DFT results

CaOF (space group C2/m)
functional: HSE06 hybrid DFT
calculated lowest direct bandgap: 6.120 eV

Mg3HgS4 (space group Cmmm), +3.6% shear strain between [100] and [010]
functional: HSE06 hybrid DFT
calculated lowest direct bandgap: 1.140 eV
strain energy Es: 3.438 meV per atom
shear component of the stress tensor: 1.651 GPa

ordered Sc0.5Al0.5N (space group Amm2)
functional: r2SCAN meta-GGA
calculated lowest direct bandgap: 1.076 eV

BeZnTe2 (space group P-4m2), -0.75% uniaxial strain along [001]
functional: DSH
calculated lowest direct bandgap: 2.956 eV

CaZnP (space group C2/m), +3% uniaxial strain along [010]
functional: HSE12s
calculated lowest direct bandgap: 1.157 eV
strain energy Es: 4.595 meV per atom
tension-positive uniaxial stress: 2.164 GPa

KLiCdSe2 (space group I-4m2)
functional: HSE06 hybrid DFT
calculated lowest direct bandgap: 2.359 eV

ordered Ga0.25Al0.75N (space group Amm2)
functional: GW (G0W0@HSE06)
calculated lowest direct bandgap: 5.036 eV
observed: Ga0.25Al0.75N (alloy, wurtzite, P63mc): band gap 5.25 eV (film, 300 K, deep-UV photoluminescence)

ScSbSe3 (space group P21/m)
functional: SCAN+rVV10
calculated lowest direct bandgap: 1.129 eV

beta-Li3Sb, +2% biaxial strain in the (001) plane
functional: evGW0@PBEsol
calculated lowest direct bandgap: 3.068 eV
observed: Li3Sb (Fm-3m): smallest direct gap 3.1 eV (film, optical)

LaLu5WO12 (space group P1)
functional: HSE12+SOC
calculated lowest direct bandgap: 4.748 eV

Sr2SiO4 (space group I4/mmm), on the lattice of Ca2SiO4
functional: HSE06 hybrid DFT
calculated lowest direct bandgap: 6.115 eV

InAl2P2As (space group P3m1)
functional: HSE06 hybrid DFT
calculated lowest direct bandgap: 2.518 eV
directionally averaged hole effective mass (harmonic mean): 0.282 m_e

CuAlSnSe4 (space group I-4), -2% biaxial strain in the (001) plane
functional: DD-RSH-CAM
calculated lowest direct bandgap: 2.043 eV

Ga2AlPSb2 (space group Imm2), on the lattice of Ga2AlPAs2
functional: evGW@r²SCAN
calculated lowest direct bandgap: 1.175 eV

IrAsTe (space group Pmn21), -2% biaxial strain in the (100) plane
functional: rSCAN
calculated lowest direct bandgap: 1.588 eV

NaLiSrBr4 (space group Cm), at 4 GPa
functional: DD-RSH-CAM
calculated lowest direct bandgap: 7.227 eV